Calculated properties

C14 Laves phase KAu<sub>2</sub> (P6<sub>3</sub>/mmc)
functional: PET-MAD-S 1.6 (machine-learned potential)
ΔE<sub>f</sub>: -0.33 eV/atom

Ni<sub>2</sub>GeSi (Pmm2)
functional: PET-OMat-S (machine-learned potential)
ΔE<sub>f</sub>: -0.30 eV/atom

GaAlAsSb (P3m1)
functional: LDA
remark: doubtful: it includes the strain energy of another functional's geometry
ΔE<sub>f</sub>: -0.23 eV/atom

ScZr<sub>4</sub>AlN<sub>2</sub> (P-6m2)
functional: PBEsol
ΔE<sub>f</sub>: -1.10 eV/atom

NbCo<sub>2</sub>Ni (P4/mmm)
functional: LDA
remark: doubtful: it includes the strain energy of another functional's geometry
ΔE<sub>f</sub>: -0.29 eV/atom

Ca<sub>4</sub>HfZr<sub>3</sub>Te<sub>12</sub> (P-1)
functional: r2SCAN
remark: doubtful: it includes the strain energy of another functional's geometry
ΔE<sub>f</sub>: -1.29 eV/atom

orthorhombic TiNiSi
functional: LDA
remark: doubtful: it includes the strain energy of another functional's geometry
ΔE<sub>f</sub>: -0.89 eV/atom

Ti<sub>2</sub>HfCN<sub>2</sub> (Immm)
functional: LDA
remark: doubtful: it includes the strain energy of another functional's geometry
ΔE<sub>f</sub>: -1.75 eV/atom

Sc<sub>3</sub>In<sub>2</sub>Ga<sub>3</sub>BAl<sub>3</sub>N<sub>12</sub> (P3)
functional: r²SCAN+D3(BJ)-ATM
ΔE<sub>f</sub>: -1.06 eV/atom

HfSiO4 (I41md)
functional: MACE-MPA-0+D3(BJ) (machine-learned potential)
ΔE<sub>f</sub>: -3.18 eV/atom
measured: HfSiO4 (I41/amd): formation enthalpy = -2050 kJ/mol (powder, 298 K, drop solution calorimetry)

AlInP2 (Cm)
functional: PBE
ΔE<sub>f</sub>: -0.42 eV/atom

FeCoNi (P2/m)
functional: PBE
ΔE<sub>f</sub>: -0.01 eV/atom

In<sub>6</sub>Se<sub>5</sub>S (Cm)
functional: vdW-DF-cx
remark: doubtful: it includes the strain energy of another functional's geometry
ΔE<sub>f</sub>: -0.53 eV/atom

N-phase NaNbO<sub>3</sub>
functional: PBE
ΔE<sub>f</sub>: -2.50 eV/atom
measured: NaNbO3 (Pbcm): formation enthalpy = -1315.9 kJ/mol (298 K)

WSTe (R3m), sheet, 1 layer
functional: PET-OMat-S+D3(BJ) (machine-learned potential)
ΔE<sub>f</sub>: -0.34 eV/atom

PdSbTe (P2<sub>1</sub>3)
functional: PBEsol
ΔE<sub>f</sub>: -0.40 eV/atom

TiPt<sub>2</sub>S<sub>2</sub>Se<sub>4</sub> (Cm), two-dimensional (2D) nanosheet, number of layers: 1
functional: PBE+D3(BJ)
ΔE<sub>f</sub>: -0.51 eV/atom

NiZrP<sub>2</sub> (P4/nmm)
functional: AM05
remark: doubtful: it includes the strain energy of another functional's geometry
ΔE<sub>f</sub>: -1.08 eV/atom

Cd<sub>5</sub>S<sub>3</sub>Se<sub>2</sub> (R3m)
functional: SevenNet-l3i5 (machine-learned potential)
ΔE<sub>f</sub>: -0.64 eV/atom

Hf<sub>3</sub>S<sub>5</sub>Se (Cm)
functional: SevenNet-0+D3(BJ) (machine-learned potential)
ΔE<sub>f</sub>: -1.64 eV/atom

WMoSi<sub>4</sub> (Cmmm)
functional: MACE-MPA-0 (machine-learned potential)
ΔE<sub>f</sub>: -0.44 eV/atom

HfZrVN<sub>3</sub> (P3m1)
functional: PBE
remark: doubtful
ΔE<sub>f</sub>: -1.41 eV/atom

GeSn<sub>3</sub>O<sub>8</sub> (Immm)
functional: PBE
ΔE<sub>f</sub>: -1.60 eV/atom

TaNbW<sub>2</sub>S<sub>8</sub> (Pmm2)
functional: PBE+D3(BJ)
ΔE<sub>f</sub>: -1.06 eV/atom

TiNbCN (P4/mmm)
functional: PBE
remark: doubtful: it includes the strain energy of another functional's geometry
ΔE<sub>f</sub>: -1.23 eV/atom

PtCuAl (Ima2)
functional: PBE
ΔE<sub>f</sub>: -0.45 eV/atom

InAuNiSn (P3m1)
functional: PBE
ΔE<sub>f</sub>: -0.21 eV/atom

CoNiSi (Pnma)
functional: SevenNet-l3i5 (machine-learned potential)
ΔE<sub>f</sub>: -0.54 eV/atom

FeNiSi2 (Pmn21)
functional: PBEsol
ΔE<sub>f</sub>: -0.58 eV/atom

GeC<sub>3</sub>Si<sub>4</sub>O<sub>16</sub> (C2)
functional: MACE-MPA-0 (machine-learned potential)
ΔE<sub>f</sub>: -2.04 eV/atom

CoNiZrTiO<sub>6</sub> (R3)
functional: LDA
remark: doubtful: it includes the strain energy of another functional's geometry
ΔE<sub>f</sub>: -2.42 eV/atom

Sb2SSeTe (R3m)
functional: MACE-MPA-0+D3(BJ) (machine-learned potential)
ΔE<sub>f</sub>: -0.27 eV/atom